Simulation summary

r2SCAN meta-GGA run on LiSr6Ca4Cr6O26 [P-3, #147] finished: formation enthalpy = -2.67 eV atom⁻¹
r2SCAN+U+rVV10 run on FeWCl5 [Ama2] finished: formation enthalpy = -1.05 eV atom⁻¹
r2SCAN meta-GGA run on CdNiO2 [R-3m, #166] finished: formation enthalpy = -1.14 eV atom⁻¹
r2SCAN meta-GGA run on Tb3V [Pnma] finished: formation enthalpy = 0.15 eV atom⁻¹
r2SCAN+U run on CoFeO(PO4) [Pnma, #62] finished: formation enthalpy = -2.02 eV atom⁻¹
r2SCAN+U run on Ag2HfVO5 [P-3, #147] finished: formation enthalpy = -2.19 eV atom⁻¹
r2SCAN+rVV10 run on ZnAl2SnO6 [P1, #1] finished: formation enthalpy = -2.56 eV atom⁻¹
r2SCAN meta-GGA run on LaGaMoO6 [Pna2_1, #33] finished: formation enthalpy = -2.62 eV atom⁻¹
r2SCAN meta-GGA run on MnRu2O6 [P4_2/mnm, #136] finished: formation enthalpy = -1.46 eV atom⁻¹
r2SCAN meta-GGA run on MgZn3S4 [R-3m] finished: formation enthalpy = -0.91 eV atom⁻¹
r2SCAN meta-GGA run on CsMn2SbBr2 [P6_3/mmc, #194] finished: formation enthalpy = -0.95 eV atom⁻¹
r2SCAN meta-GGA run on Ni4PdPt [Amm2, #38] finished: formation enthalpy = -0.04 eV atom⁻¹
HSE06 hybrid DFT run on Ba2SrWO6 [R-3] finished: formation enthalpy = -2.78 eV atom⁻¹
r2SCAN meta-GGA run on CoVN2 [Pna2_1, #33] finished: formation enthalpy = -0.54 eV atom⁻¹
r2SCAN meta-GGA run on Cu3Zn2O5 [C2, #5] finished: formation enthalpy = -1.03 eV atom⁻¹
r2SCAN meta-GGA run on V2O5 [P21/c] finished: formation enthalpy = -2.48 eV atom⁻¹; vs expt.: V2O5 (Pmmn): formation enthalpy = -1550 kJ/mol, or -2.295 eV/atom (298 K, Kubaschewski thermochemical tables)
r2SCAN+U run on Zn2CrO4 [Fd-3m, #227] finished: formation enthalpy = -1.76 eV atom⁻¹
DFT (PBEsol) run on Lu2FeCoC2 [P4_2/mcm, #132] finished: formation enthalpy = -0.33 eV atom⁻¹
r2SCAN+U run on Cr2Si5O12 [C2] finished: formation enthalpy = -2.80 eV atom⁻¹
r2SCAN+rVV10 run on CoInIrS4 [C2/m, #12] finished: formation enthalpy = -0.45 eV atom⁻¹
r2SCAN meta-GGA run on TmPtScO5 [P3m1, #156] finished: formation enthalpy = -2.72 eV atom⁻¹
r2SCAN meta-GGA run on Mn2Al2Sn3Si2 [Immm, #71] finished: formation enthalpy = -0.03 eV atom⁻¹
r2SCAN+rVV10 run on LuAg3Br6 [P2/c, #13] finished: formation enthalpy = -1.07 eV atom⁻¹
r2SCAN meta-GGA run on Mn2FeSe3 [P4/nmm, #129] finished: formation enthalpy = -0.70 eV atom⁻¹